- RhSCl [P21/m]: r2SCAN+rVV10 magnetic moment 0.0 μB/atom
- CaCl2 [P42/nmc]: DD-r2SCANH excess of the least direct gap over the band gap by DD-r2SCANH 0.00 eV
- Cs4Ca4Br7Cl5 [Pm]: GGA-PBE calculated band gap 4.7 eV
- CdCl2-type NiBr2: r²SCAN calculated band gap 1.9 eV [lab value: band gap 3.5 eV (single crystal, 100 K, photoconductivity)]
- Tl2BiInO4 [P2/c]: HSE calculated band gap 1.0 eV
- Cd(NH2)I [Pmm2]: optB86b-vdW magnetic moment 0.0 μB/atom
- Lu(OH)3 [Cc]: r²SCAN magnetic moment 0.0 μB/atom
- Hf2Ni2Al [P4/mbm]: r²SCAN magnetic moment 0.0 μB/atom
- Mn2MoF7 [P-1]: r2SCAN+U volume 13 Å³/atom
- Ba2IrH5 [P4/nmm], gap: HSE06, wavelength: 589, thickness: 500: an independent-particle absorption spectrum (r2SCAN, shifted to HSE06's gap) calculated height of the onset of absorption above the band gap 0.00 eV, spread of the onset of absorption between polarisations 0.02 eV, absorption coefficient at 589 nm 15.05 per μm, limiting solar efficiency of a film 500 nm thick 25.6 %, refractive index at 589 nm 2.25, birefringence at 589 nm 0.635
- RbSrBi [P-62m]: r2SCAN+rVV10 volume 43 Å³/atom
- NiMnF4 [P21/c]: r2SCAN+U largest atomic moment 4.24 μB, magnetisation 0.00 T, lead of parallel spins over the best other order -23 meV per magnetic atom
- Li2ZrTiO4 [I-4m2]: r²SCAN bulk modulus 158 GPa
- AgCrTiS4 [I212121]: r²SCAN calculated band gap 0.2 eV
- spinel LiCrGeO4 [Imma]: r2SCAN+U volume 10 Å³/atom
- Hg3(BO3)2 [P-1]: r2SCAN+rVV10 volume 15 Å³/atom [lab value: Hg3(BO3)2 (R-3c): volume 13.55 Å³/atom (293 K, diffraction)]
- Na3Cr4O12 [C2]: r2SCAN+U largest atomic moment 2.33 μB, magnetisation 0.00 T, lead of parallel spins over the best other order -2 meV per magnetic atom
- ScZn3 [P63/mmc]: r²SCAN formation energy -0.3 eV/atom
- CdS2O7 [P21]: the Bethe-Salpeter equation (on r2SCAN's bands) binding energy of the lowest singlet exciton by the Bethe-Salpeter equation 1.262 eV, height of the first bright exciton above the lowest singlet 493 meV, separation of the lowest singlet from the first that isn't dark 65 meV, total oscillator strength of the first bright exciton 0.25 per nm³, best-polarised oscillator strength of the first bright exciton 0.8 per nm³, height of the lowest singlet exciton above the lowest triplet 193.0 meV
- K2Mn3S4 [C222]: r²SCAN volume 23 Å³/atom
- PbCO3 [R3m], gap: HSE06, wavelength: 589, thickness: 500: an independent-particle absorption spectrum (r2SCAN+rVV10, shifted to HSE06's gap) calculated height of the onset of absorption above the band gap 0.08 eV, spread of the onset of absorption between polarisations 0.01 eV
- TiRuS2I2 [Imm2]: r2SCAN+rVV10 magnetic moment 0.0 μB/atom
- PbHoF5 [C2/c]: HSE density 7.86 g/cm³, energy above competing phases 11 meV/atom
- Co3O2F4 [C2/m]: r²SCAN magnetic moment 0.3 μB/atom